DFT results

compound  symmetry  expt.  functional  remark  top optical phonon [cm-1]
Ba2BiTaO6  R-3  -  r2SCAN meta-GGA  without LO-TO splitting  776
Ca3N2  C2/m, monoclinic  -  r2SCAN meta-GGA  without LO-TO splitting  542
In2IrO6  Pnnm, orthorhombic  -  r2SCAN meta-GGA  without LO-TO splitting  734
ZnGaSnSb3  Imm2  -  r2SCAN+rVV10  without LO-TO splitting  216
clinopyroxene ZnSiO3  -  -  r2SCAN meta-GGA  without LO-TO splitting  1067
AgW(PO4)2  C2/m, monoclinic  -  r2SCAN+U  without LO-TO splitting  1264
NaBC4O8  Cmcm, orthorhombic  -  r2SCAN meta-GGA  without LO-TO splitting  1838
Ba3(PO4)2  P21/c  Ba3(PO4)2 (R-3m): highest zone-centre phonon = 1043 cm⁻¹ (powder, Raman)  r2SCAN meta-GGA  has imaginary modes; without LO-TO splitting  1076
rhombohedral BaTiO3  R3m, rhombohedral  highest zone-centre phonon = 522 cm⁻¹ (single crystal, Raman scattering)  r2SCAN meta-GGA  without LO-TO splitting  541
GdCuO2  P6_3/mmc, hexagonal  -  DFT (PBEsol)  without LO-TO splitting  721
Sr2MgTeO6  C2/m, monoclinic  -  r2SCAN meta-GGA  without LO-TO splitting  773
L12 TaRh3  Pm-3m, cubic  -  r2SCAN meta-GGA  without LO-TO splitting  229
Sc2CF2  R-3m, rhombohedral  -  r2SCAN+rVV10  without LO-TO splitting  684
Ca2MnVO6  P21/m  -  r2SCAN+U  has imaginary modes; without LO-TO splitting  781
Cr2Al  I4/mmm  -  r2SCAN meta-GGA  without LO-TO splitting  325
CsBr3  Pnma  -  r2SCAN+rVV10  without LO-TO splitting  210